First-principles data

Q: What does PBEsol give for NaSbS (space group P2₁/m, #11)?
A: The Voigt–Reuss–Hill shear modulus is 8.38 GPa, the Hill-averaged Young's modulus is 22.07 GPa, the Poisson's ratio (Voigt–Reuss–Hill average) is 0.317, the vL (polycrystal) is 3.001 km/s, the transverse acoustic velocity vT in polycrystalline form is 1.554 km/s and the θD^el is 170.1 K.

Q: What does mBEEF give for LaAg5 (space group F-43m)?
A: The electronic DOS in a window of about ±0.2 eV centered on the Fermi energy is 0.588 states/eV per atom.

Task: estimate the HSE06 result for RbHg₂InSe₄ (space group I222, #23).
Answer: heat of formation -0.67 eV atom⁻¹

Q: What does PBEsol give for Cs₂FeGeTe₄ (space group I4̄2m, #121)?
A: The cell volume per atom is 35.6 A^3/atom.

Q: What does PET-MAD-S 1.6 (machine-learned potential) give for Li₂InAlSeS₃ (space group P1, #1) (+1.6% isotropic strain within the (001) plane)?
A: The cell volume per atom is 22.4 A^3/atom.

Task: estimate the MACE-MPA-0 (machine-learned potential) result for Hf₂CrMn₃ (space group R3̄m, #166) (uniaxial [11̄00] strain of -0.75%).
Answer: lowest zone-centre optic mode frequency (negative when imaginary) 128.2 1/cm

Task: estimate the PBEsol+SOC result for Zr₂ZnAl (space group Cmmm, #65).
Answer: computed bandgap 0.00 eV

Q: What does r2SCAN give for ordered Ba₀.₂₅Ca₀.₇₅Te (space group Pm3̄m, #221)?
A: The electron effective mass m* is 0.37 mₑ.

Task: estimate the r2SCAN result for Mg₃ZnZr₄Bi₄ (space group I4mm, #107).
Answer: a 6.219 angstrom, unit-cell parameter c 14.97 angstrom, ρ 7.679 g/cc and average distance from each atom to its closest neighbor 2.954 angstrom

Task: estimate the r2SCAN result for Ir₃Si₂ (space group P3̄m1, #164).
Answer: phonon-limited basal-plane resistivity at 300 K 3.528 μΩ cm, phonon resistivity ρph parallel to c at T = 300 K 5.081 μΩ cm, e-ph coupling constant 0.170 and electron MFP at 300 K 34.79 nm

Q: What does PBEsol give for L10 FePt (remark: without LO-TO splitting)?
A: The highest Γ-point phonon frequency is 240 1/cm.

Q: What does PBEsol give for Pt₈AgAu (space group P2/m, #10)?
A: The lowest zone-centre optic mode frequency (negative when imaginary) is 35.73 1/cm.

Q: What does HSE06 give for TiTaNbRu₃ (space group P3m1, #156)?
A: The electronic DOS in a window of about ±0.2 eV centered on the Fermi energy is 0.768 states/eV per atom.

Q: What does HSE06 give for FeGa₂Si (space group P6₃/mmc, #194)?
A: The electronic DOS in a window of about ±0.2 eV centered on the Fermi energy is 0.286 states/eV per atom.

Task: estimate the r2SCAN+rVV10 result for PdTeO₃ (space group P2₁/m, #11) (-1% isotropic strain within the (001) plane).
Answer: a 3.847 angstrom, b lattice parameter 6.182 angstrom, unit-cell parameter c 6.460 angstrom, ρ 6.266 g/cc, average distance from each atom to its closest neighbor 1.930 angstrom and minimum first-shell distance around Te 1.891 angstrom

Q: What does v2-sregTM give for TlAlS₂ (space group C2/c, #15)?
A: The computed minimum direct energy gap is 2.028 eV.

Task: estimate the MACE-MPA-0 (machine-learned potential) result for PtPdNi2Si2 (space group P4mm).
Answer: Voigt–Reuss–Hill shear modulus 46.77 GPa, Hill-averaged Young's modulus 129.3 GPa, elastic stiffness coefficient c11 206.8 GPa, elastic stiffness coefficient c12 178.2 GPa, elastic stiffness coefficient c13 142.7 GPa and elastic stiffness coefficient c33 314.1 GPa

Q: What does PET-OMat-S (machine-learned potential) give for In₂Ga₂AlP₅ (space group Imm2, #44)?
A: The Voigt–Reuss–Hill shear modulus is 39.61 GPa, the Hill-averaged Young's modulus is 99.89 GPa, the highest Gamma-point phonon wavenumber of the calculated cell is 412.2 1/cm, the ΔH_mix relative to Ga₄AlP₅ (Imm2) and In₄AlP₅ (Imm2) is 7.769 meV per atom, the Poisson's ratio (Voigt–Reuss–Hill average) is 0.261 and the Vickers hardness (empirical model) is 5.981 GPa.

Task: estimate the PBEsol result for Sr₃Ca₃CoCu₂Al₃ (space group Cm, #8).
Answer: vL (polycrystal) 3.299 km/s, transverse acoustic velocity vT in polycrystalline form 1.429 km/s and θD^el 155.3 K

Task: estimate the PET-OMAD-S (machine-learned potential) result for chalcopyrite CuInTe₂ (remark: without LO-TO splitting).
Answer: highest Γ-point phonon frequency 182 1/cm

Q: What does r2SCAN give for CrCu₅ (space group Cmmm, #65) (in the CrRh₅ lattice)?
A: The lowest zone-centre optic mode frequency (negative when imaginary) is 111.9 1/cm.

Q: What does LDA give for BiInO₃ (space group R3c, #161)?
A: The heat of formation is -1.65 eV atom⁻¹.

Task: estimate the r2SCAN result for SnO₂ (space group P3₂21, #154).
Answer: computed bandgap 2.40 eV
As measured, SnO2 (rutile, P42/mnm) has a band gap of 3.8 eV (powder, UV-vis-NIR diffuse reflectance).

Task: estimate the DD-RSH-CAM result for NaAgF₂ (space group P2₁/m, #11).
Answer: computed minimum direct energy gap 6.118 eV

Task: estimate the PBEsol result for V₂MnFeRu₄ (space group I4/mmm, #139).
Answer: transverse acoustic velocity vT in polycrystalline form 3.235 km/s and θD^el 460.4 K

Task: estimate the optB86b-vdW+SOC result for ReAg₈ (space group I4/mmm, #139) (in the RePt₈ lattice).
Answer: magnetic moment 0.07 Bohr magnetons per atom

Q: What does rVV10+U give for Au₂Al₂SSe₃ (space group C2, #5) (remark: without LO-TO splitting)?
A: The highest Γ-point phonon frequency is 367 1/cm.

Q: What does SOGGA give for FePt₂In (space group P4/mmm, #123) (remark: not the ground state)?
A: The computed bandgap is 0.00 eV.

Q: What does SevenNet-l3i5+D3(BJ) (machine-learned potential) give for ZnPbP₂ (space group I4̄2d, #122)?
A: The elastic stiffness coefficient c44 is 30.97 GPa, the highest Gamma-point phonon wavenumber of the calculated cell is 305.0 1/cm, the Poisson's ratio (Voigt–Reuss–Hill average) is 0.323, the vL (polycrystal) is 3.832 km/s, the transverse acoustic velocity vT in polycrystalline form is 1.958 km/s and the θD^el is 226.5 K.

Task: estimate the r2SCAN result for SrN3F (space group P21/m).
Answer: cell volume per atom 14.4 A^3/atom

Task: estimate the PBEsol result for CsK2As (space group Fm-3m) (remark: without LO-TO splitting).
Answer: highest Γ-point phonon frequency 117 1/cm

Task: estimate the PET-MAD-S 1.6 (machine-learned potential) result for Zr₆Ti₄ZnAg (space group I4/mmm, #139).
Answer: Voigt–Reuss–Hill shear modulus 27.26 GPa, Hill-averaged Young's modulus 74.10 GPa, elastic stiffness coefficient c11 108.3 GPa, elastic stiffness coefficient c12 73.94 GPa, elastic stiffness coefficient c13 81.33 GPa and elastic stiffness coefficient c33 100.0 GPa